Task: estimate the PBEsol result for CaYPd4Si2P2 (P4mm, tetragonal) (+1% strain applied along the [110] axis).
Answer: volume 16.5 Å³ per atom

Q: What does r2SCAN give for α-NiMoO4 (C2/m, monoclinic) (remark: doubtful)?
A: The mean electron effective mass is 2.07 electron masses.

Task: estimate the EAM (force field) result for Fe7Co9 (I4/mmm, tetragonal).
Answer: lowest optical phonon at the zone centre (negative if imaginary) 92.10 cm⁻¹

Task: estimate the WC result for BaTiSe3 (P3m1, trigonal) ([0001], [11-20] shear strain component = +4.5%).
Answer: calculated smallest direct gap 0.600 eV
In the lab, unstrained BaTiSe3 (P31c) shows a band gap of 0.2 eV (lowest absorption edge in polarised infrared transmission).

Q: What does LDA give for Fe2Ga2Te5 (P-3m1, trigonal) (remark: not the ground state; doubtful)?
A: The volume is 24.1 Å³ per atom.

Q: What does r2SCAN give for SnC (P63mc, hexagonal) (+0.8% strain applied along the [11-20] axis)?
A: The mean electron effective mass is 0.09 electron masses.

Task: estimate the HSE06@PBE result for BeSiN2 (Pmn21, orthorhombic).
Answer: calculated band gap 5.39 eV

Q: What does PET-OMat-S (machine-learned potential) give for Lu5IrIn4 (P4/mmm, tetragonal)?
A: The lowest optical phonon at the zone centre (negative if imaginary) is 32.74 cm⁻¹.

Q: What does MACE-MPA-0 (machine-learned potential) give for Ni5Sn2 (P4/mmm, tetragonal)?
A: The elastic constant C44 is 64.14 GPa, the Poisson's ratio (Hill average) is 0.344, the longitudinal speed of sound in a polycrystal is 4.803 km/s, the transverse speed of sound in a polycrystal is 2.345 km/s and the elastic Debye temperature is 322.2 K.

Q: What does PBEsol give for BeZn2Se2Te (P3m1, trigonal)?
A: The volume is 22.3 Å³ per atom.

Task: estimate the evGW0@PBEsol result for Ga3Al3Sb2PAs3 (Cm, monoclinic) (-1.5% strain applied along the [100] axis).
Answer: calculated smallest direct gap 1.650 eV

Q: What does HSE06+D3 give for C10H12P2O4 (P-1)?
A: The volume is 10.8 Å³ per atom.

Q: What does LDA give for MgZrCoIn (F-43m, cubic) (lattice parameters set to MgZrIrIn values) (remark: doubtful)?
A: The net magnetic moment is 0.00 μB per atom.

Task: estimate the r2SCAN result for ordered LaZn3Si0.5Ge0.5 (Amm2, orthorhombic).
Answer: density of states within about 0.2 eV of the Fermi level 0.244 states/eV per atom

Q: What does PBEsol give for Ni2Co3Ge (P-3m1, trigonal)?
A: The density is 9.431 g/cm³, the mean distance to the nearest neighbour is 2.375 Å, the lattice constant a is 3.926 Å, the lattice constant c is 4.837 Å and the mean distance from the Ni site to its 14 nearest neighbours is 2.564 Å.

Q: What does rSCAN give for HfCr3N2 (P4mm, tetragonal) (remark: doubtful)?
A: The density of states within about 0.2 eV of the Fermi level is 0.396 states/eV per atom, the spin polarisation near the Fermi level is -4.80 % and the largest spin moment on one atom is 2.925 μB.